DFT results

r²SCAN run on RaY2Se4 (Pnma) finished: theoretical energy band gap = 1.91 eV
GW (G₀W₀@r²SCAN) run on 1T-HfSe2 (P-3m1), start: r²SCAN finished: theoretical energy band gap = 1.56 eV [experiment: band gap = 1.1 eV]
GW (G₀W₀@r²SCAN) run on rhombohedral Al5Rh3O12 (R3, #146), start: r²SCAN finished: theoretical energy band gap = 3.59 eV
r²SCAN+rVV10 run on monoclinic Ge6O11(TeO3) (P21, #4) finished: theoretical energy band gap = 2.77 eV
HSE run on MgCd4Se5 (I-4) finished: theoretical energy band gap = 1.94 eV
r²SCANh run on I-copper tungsten sulfide (I-42m, #121) finished: theoretical energy band gap = 2.37 eV [experiment: band gap = 2.1 eV (powder, diffuse reflectance)]
DD-r²SCANH with spin-orbit coupling run on SrCaAlSbO6 (Pc) finished: theoretical energy band gap = 6.18 eV
r²SCAN run on Ba3SnGe3Se (C2/m) finished: theoretical energy band gap = 0.45 eV
HSE run on RbBr (Cmcm) finished: theoretical energy band gap = 5.37 eV [experiment: RbBr (rocksalt, Fm-3m): band gap = 7.4 eV]
r²SCAN run on triclinic LiNiAlBr6 (P-1, #2) finished: theoretical energy band gap = 1.58 eV
HSE run on Mg3Ta3N7 (R3) finished: theoretical energy band gap = 2.67 eV
HSE run on Mg2ZnTe3O12 (P-31m) finished: theoretical energy band gap = 3.30 eV
DD-r²SCANH with spin-orbit coupling run on tetragonal TaO(AsO4) (P41212, #92) finished: theoretical energy band gap = 6.57 eV
r²SCANh run on triclinic Ca16La7BeSb8O48 (P1, #1) finished: theoretical energy band gap = 1.37 eV
HSEsol run on tetragonal CsKLi4Se2S (P4/nmm, #129) finished: theoretical energy band gap = 3.24 eV
HSE run on monoclinic lithium bichromate (Li2Cr2O7) (C2/m, #12) finished: theoretical energy band gap = 3.71 eV